With r²SCAN, we obtain for AuFeCs2F6 (Fm-3m, #225) a ΔE_f of -2.38 eV atom⁻¹.

Calculations on Tl3PS4 (C2/m, #12) with r²SCAN+rVV10 yield a theoretical density of 6.21 g/cm³, a decomposition energy (negative if stable) of 14 meV atom⁻¹ and an atomisation energy per atom of 3.36 eV atom⁻¹. When Tl3PS4 (K3PS4 type, Pnma) is measured, the density is 6.04 g/cm³ (X-ray density, X-ray diffraction).

With r²SCAN+rVV10, we obtain for Sc(OH)2Br (Pcca) a net magnetic moment μ of 0.00 μ_B/atom.

With r²SCAN, we obtain for IrTl2NaF6 (Fm-3m, #225) a net magnetic moment μ of 0.00 μ_B/atom.

With r²SCAN+rVV10, we obtain for NH4NbCl3 (P21/m, #11) a ΔE_f of -0.91 eV atom⁻¹.

Calculations on ZrWCoB6 (Pmma) with r²SCAN yield a maximum on-site magnetic moment of 0.26 μB, a saturation magnetization of 0.04 T, a magnitude of the spin polarization at the Fermi level of 14 % and a ferromagnetic stabilization energy relative to the lowest competing magnetic order of 1 meV per magnetic atom.

Calculations on Ag4Mg5Gd (C2/m, #12) with r²SCAN yield a computed E_gap of 0.00 eV.

With r²SCAN, we obtain for ZnBa2S3 (C2/m, #12) a theoretical density of 4.37 g/cm³, a decomposition energy (negative if stable) of 82 meV atom⁻¹ and an atomisation energy per atom of 4.28 eV atom⁻¹. In experiments on ZnBa2S3 (orthorhombic, Pnma), the density is 4.52 g/cm³ (calculated from lattice parameters).

With HSE, we obtain for FeNa2SiS4 (I222, #23) a computed direct gap E_g^dir of 3.26 eV.

Calculations on Rh3Ru4Sc8 (Pm-3m, #221) with GGA-PBE yield a net magnetic moment μ of 0.00 μ_B/atom.

Calculations on Sm2O3 (P-3m1, #164) with r²SCAN yield a ΔE_f of -3.71 eV atom⁻¹. In experiments on Sm2O3 (phase not stated), the formation enthalpy is -1827 kJ/mol.

Calculations on Lu3Li3Te2O12 (P1, #1) with HSE yield a ΔE_f of -2.33 eV atom⁻¹.

Calculations on AlIr4Fe3 (P-3m1, #164) with r²SCAN yield a ΔE_f of -0.41 eV atom⁻¹.

With the Bethe-Salpeter equation (on r²SCAN's bands), we obtain for BeLiPO4 (R3, #146) a S_1 exciton binding energy (BSE) of 1.101 eV, an energy of the first bright exciton relative to the lowest singlet exciton of 503 meV, a splitting between the lowest singlet and the first non-dark singlet of 0.000 meV, a total oscillator strength f_tot of the first bright exciton of 0.17 per nm³, an oscillator strength of the first bright exciton along its strongest polarization direction of 0.5 per nm³ and an energy of the lowest singlet exciton relative to the lowest triplet of 152.2 meV.

Calculations on SnPdF8 (C2, #5) with r²SCAN yield a theoretical density of 4.89 g/cm³, a decomposition energy (negative if stable) of 35 meV atom⁻¹ and an atomisation energy per atom of 3.40 eV atom⁻¹.

Calculations on CuNa4KO3 (P4mm, #99) with r²SCAN yield a theoretical density of 2.86 g/cm³ and a decomposition energy (negative if stable) of 33 meV atom⁻¹.

Calculations on Ru2NaP2 (I4/mmm, #139) with r²SCAN yield a net magnetic moment μ of 0.00 μ_B/atom.

Calculations on MgTeO3 (P6322, #182) with r²SCAN+rVV10 yield a B_0 of 39 GPa.

Calculations on MnBO3 (C2/c, #15) with r²SCAN+U yield a cell volume per atom of 9.1 Å3/atom.

With HSE, we obtain for clinopyroxene MnNaGe2O6 a computed E_gap of 2.77 eV.

With r²SCAN+U, we obtain for VCoO3F (P21/m, #11) a theoretical density of 4.00 g/cm³.

Calculations on CoF4 (R-3) with r²SCAN+U yield a maximum on-site magnetic moment of 2.30 μB, a saturation magnetization of 0.54 T and a ferromagnetic stabilization energy relative to the lowest competing magnetic order of 7 meV per magnetic atom.

Calculations on AuDySi (P63mc, #186) with r²SCAN (remark: 4f levels left out) yield a computed E_gap of 0.00 eV.

With GGA-PBEsol, we obtain for PtBaKSb (Ama2, #40) a cell volume per atom of 30.0 Å3/atom.

Calculations on VMnLiO5 (C2, #5) with r²SCAN+U yield a cell volume per atom of 12.1 Å3/atom.

With r²SCAN0, we obtain for SiO2 (C2221, #20) a cell volume per atom of 14.9 Å3/atom. Experimentally, it has a volume of 15.08 Å³/atom (diffraction).

With HSE, we obtain for AuNa3F4 (P-3m1, #164) a net magnetic moment μ of 0.00 μ_B/atom.

With r²SCAN, we obtain for K2S2O7 (P1) a cell volume per atom of 16.2 Å3/atom. Experimentally, K2S2O7 (C2/c) has a volume of 14.95 Å³/atom (diffraction).

With r²SCAN+rVV10, we obtain for KNO3 (R3m) a net magnetic moment μ of 0.00 μ_B/atom.

With HSEsol, we obtain for ZrTl2O3 (Cmcm, #63) a ΔE_f of -1.93 eV atom⁻¹.

Calculations on NiHgRb2Cl6 (Fm-3m, #225) with r²SCAN+rVV10 yield a maximum on-site magnetic moment of 1.53 μB, a saturation magnetization of 0.00 T and a ferromagnetic stabilization energy relative to the lowest competing magnetic order of -68 meV per magnetic atom.

With r²SCAN, we obtain for AcCs3F6 (R-3, #148) a theoretical density of 4.25 g/cm³, a decomposition energy (negative if stable) of 57 meV atom⁻¹ and an atomisation energy per atom of 4.58 eV atom⁻¹.